DFT results

When ScCu₃Ga₂ [P6₃/mmc] is calculated with r2SCAN, the calculated band gap is 0.0 eV.
We ran OFR2 on Zr₄Si₄Te₂SeS [I4mm] and found that its calculated band gap is 0.0 eV.
When half-Heusler LiMgBi is calculated with evGW0@r2SCAN, the calculated band gap is 1.4 eV. As measured, LiMgBi (F-43m) has a band gap of 0.4 eV (antifluorite type).
When FeCr₂Se₄ [C2/m] is calculated with HSE12, the calculated band gap is 1.0 eV.
When Al₅In₂GaSb₄As₄ [P1] is calculated with MGGAC, the calculated band gap is 0.8 eV.
We ran HISS on a (100) slab of ZrNb₂N [P4/nmm] (9.8 Å thin film) and found that its calculated band gap is 0.0 eV.
When the (010) surface of Cd4HgS4Te [Cm] (6.3 Å film) is calculated with PBEsol, the calculated band gap is 1.5 eV.
We ran HSE06 on Ca₂ZrPbO₆ [R3] and found that its calculated band gap is 4.1 eV.
When a (110) slab of TiTaMo₃ [Fmm2] (10.4 Å thin film) is calculated with HSE06, the calculated band gap is 0.0 eV.
We ran r2SCAN on a (100) slab of K2NiF4-type Ba₂ZrO₄ (4.2 Å thin film) and found that its calculated band gap is 3.3 eV.
We ran LDA on TaV2SnS8 [P2/m] and found that its calculated band gap is 0.0 eV.
When a (101̄0) slab of Hf₂Ni₄ZnIn [P3̄m1] (10.8 Å thin film) is calculated with HSE06, the calculated band gap is 0.0 eV.
We ran LDA on Nb12Fe2PdRu [Fm-3] and found that its calculated band gap is 0.0 eV.
When the (11-20) surface of Bi2SbTe [R-3m] (11.5 Å film) is calculated with HSEsol, the calculated band gap is 0.0 eV.
We ran r2SCAN on Ag₂CdSiS₂Te₂ [Fmm2] and found that its calculated band gap is 0.4 eV.
We ran PBEsol on TiW₃N₄ [Imm2] and found that its calculated band gap is 0.0 eV.
When a (101̄0) slab of Rb₂LiCrBr₆ [P3̄m1] (12.6 Å thin film) is calculated with HSE06, the calculated band gap is 3.1 eV.
We ran HSE06 on a (100) slab of Cd₂SnGeAs₄ [I4̄] (9.0 Å thin film) and found that its calculated band gap is 1.0 eV.
We ran SG4 on niobium subcarbide [Pnnm] and found that its calculated band gap is 0.0 eV. In experiments on NbC0.5 (alloy, orthorhombic), the band gap is 0 eV (a metal, no gap).
We ran HSE06 on TaCuGe [Pnma] and found that its calculated band gap is 0.0 eV.
We ran HSEsol on a (311) slab of L12 Pt₃Ag (3.6 Å thin film) and found that its calculated band gap is 0.0 eV.
We ran r2SCAN on Cs2Pb2I3Br3 [Pmc21] and found that its calculated band gap is 3.0 eV. When Cs2Pb2I3Br3 (alloy, Pnma) is measured, the band gap is 2.17 eV (film, 295 K, optical absorption).
When a (001) slab of AuBiAs [P2₁3] (6.6 Å thin film) is calculated with PBEsol, the calculated band gap is 0.2 eV.
When neodymium oxybromide [P4/nmm] is calculated with HSE06, the calculated band gap is 4.2 eV.